Crystal	Symmetry	Theory	Remark	Result	measured
Cs2NaSmCl6	Fm-3m	r2SCAN+rVV10	-	mean Bader charge on cesium atoms 0.89 e; mean Bader charge on sodium atoms 0.88 e; mean Bader charge on samarium atoms 2.12 e; mean Bader charge on chlorine atoms -0.80 e	-
monoclinic HfScLa2P4	P2/m, monoclinic	r2SCAN	-	mean Bader charge on lanthanum atoms 1.61 e; mean Bader charge on scandium atoms 1.71 e; mean Bader charge on hafnium atoms 1.92 e; mean Bader charge on phosphorus atoms -1.71 e	-
hexagonal Y3RbF10	P63mc, hexagonal	r2SCAN	-	V/N 13.9 A^3/atom	volume 13.91 Å³/atom (293 K, diffraction)
orthorhombic AlBa3O4	Pnma, orthorhombic	r2SCAN	-	EFG Vzz (Al) -1.17 ×10²¹ V/m²; Al quadrupolar asymmetry parameter ηQ 0.18; magnitude of the Al quadrupole coupling constant 4.16 MHz; highest Al NQR frequency 1.24 MHz	-
tetragonal Ir3TiY2Si4	P-4m2, tetragonal	r2SCAN	-	lightness in the CIE L*a*b* color space 75; a* value 8; CIELAB b* (+ yellow, − blue) 6; CIELAB chroma C* 10	-
orthorhombic ordered Hf0.5Zr0.5Si	Pmn21, orthorhombic	r2SCAN	-	K0 154 GPa	-
triclinic PuHgRb2Cl6	P-1, triclinic	r2SCAN+rVV10	-	electron effective mass 16.00 mₑ	-
triclinic TcHg2F6	P-1, triclinic	r2SCAN shifted to the HSE06 gap	-	refractive index for 589 nm light polarised at an angle of 33° to the a-axis 1.78; n(589 nm) at 36° from the b axis 1.82; index of refraction at 589 nm for light polarized 30° from the c-axis 2.14	-
monoclinic NpNa5O6	C2/m, monoclinic	r2SCAN	-	EFG Vzz (Np) 13.1 ×10²¹ V/m²; Np quadrupolar asymmetry parameter ηQ 0.53	-
monoclinic In2AuSr2	C2/m, monoclinic	r2SCAN	metallic, and in good metals electrons carry most of the heat	bulk-to-shear modulus ratio 2.70; longitudinal sound velocity 3.06 km s⁻¹; shear wave velocity 1.52 km s⁻¹; average elastic wave velocity vm 1.71 km s⁻¹; ΘD 163 K; κ_min 0.35 W/m-K	-
NaTiVO5	C2/c	r2SCAN + SOC	-	valence-band spin-splitting energy 0.00 meV; spin-splitting parameter α of the valence band 0.00 eV Å; conduction band spin-splitting energy 0.00 meV; conduction-band spin-splitting coefficient α 0.00 eV Å	-
hexagonal Al3NiZr3Ge2	P-62m, hexagonal	r2SCAN	-	g(EF) 0.49 per eV per atom	-
monoclinic Sn3Co2La3	C2/m, monoclinic	r2SCAN	metallic, and in good metals electrons carry most of the heat	bulk-to-shear modulus ratio 2.06; longitudinal sound velocity 3.72 km s⁻¹; shear wave velocity 2.02 km s⁻¹; average elastic wave velocity vm 2.25 km s⁻¹; ΘD 230 K; κ_min 0.51 W/m-K	-
monoclinic AuZr2	C2/m, monoclinic	r2SCAN	-	lightness in the CIE L*a*b* color space 79; a* value 1; CIELAB b* (+ yellow, − blue) 2; CIELAB chroma C* 2	-
triclinic C17H16AgClN2	P-1, triclinic	r2SCAN+rVV10 shifted to the HSE06 gap	-	static refractive index n(0) 1.79; ε_inf 3.19; index of refraction at 589 nm 1.83; static electronic birefringence 0.124; double refraction for 589 nm light 0.138; Abbe coefficient 27	-
C8H11N5O4	P-1	r2SCAN+rVV10 shifted to the HSE06 gap	-	static refractive index n(0) 1.72; ε_inf 2.98; index of refraction at 589 nm 1.76; static electronic birefringence 0.458; double refraction for 589 nm light 0.507; Abbe coefficient 26	-